Calculated properties

compound & space group & system & method & remark & result & experiment \\
\hline
Cu2SiSe3 & Cmc21, no. 36 & gallium dopant on a silicon site (Ga_Si), 1 in 6 & DFT-r2SCAN & - & substitutional energy -0.66 eV & - \\
Ru3PtGa4 & R-3m, no. 166 & - & r2SCAN+D3(BJ) & - & DOS within ~0.2 eV of EF 0.273 states/eV per atom & - \\
ReSTe & P-1 & sheet, 2 layers & revTPSS & - & electron affinity χ 4.04 eV & - \\
La2PdZnAs2O2 & P-4m2, no. 115 & sulfur dopant on an arsenic site (S_As), 1 in 8 & DFT-r2SCAN & - & substitutional energy -1.13 eV & - \\
magnesium boronitride & P4/mmm, no. 123 & beryllium dopant on a magnesium site (Be_Mg) (4-fold site), 1 in 12 & DFT-HSE06 & doubtful: it includes the strain energy of another functional's geometry & substitutional energy 0.77 eV & - \\
Hf2WTiO8 & Pm & - & vdW-DF-C09 & - & DOS within ~0.4 eV of EF 0.399 states/eV per atom; highest spin moment of any atom 0.001 Bohr magnetons & - \\
Ir8NbSn15 & F-43m & - & DFT-r2SCAN & - & length of lattice vector a 12.70 Å & - \\
tetradymite-type Sb2SeTe2 & - & germanium dopant on an antimony site (Ge_Sb), 1 in 14 & HSE06+D3(BJ) & - & computed maximum bandgap in the neighbourhood of the Fermi energy 0.399 eV; computed HOMO-LUMO gap 0.000 eV & undoped Sb2SeTe2 (R-3m): band gap 0.34 eV (296 K, optical transmission) \\
(110) L21 ScNi2Al surface & - & 6.3 Å film & r2SCAN+rVV10 & - & surface formation energy 1.84 J m⁻² & - \\
Zr2Ge & - & (101) film, about 10 Å thick & DFT (LDA) & - & DOS within ~0.2 eV of EF 0.817 states/eV per atom & - \\
AlBiO4 & Cmmm & neutral Al-on-Bi antisite, 24-atom cell, from the pure elements & MACE-MPA-0 (machine-learned potential) & - & ΔEf -2.91 eV & - \\
YLu2Au5 & Amm2, no. 38 & - & PET-OMAD-S (machine-learned potential) & - & isotropic shear modulus μ (Hill approximation) 40.42 GPa; Hill-averaged Young's modulus 107.2 GPa; frequency of the highest optical mode at Γ in the computed cell 170.7 cm⁻¹; Hill-averaged Poisson ratio 0.326; speed of sound (longitudinal, polycrystalline) 3.322 km s⁻¹; transverse acoustic velocity vT in polycrystalline form 1.689 km s⁻¹ & - \\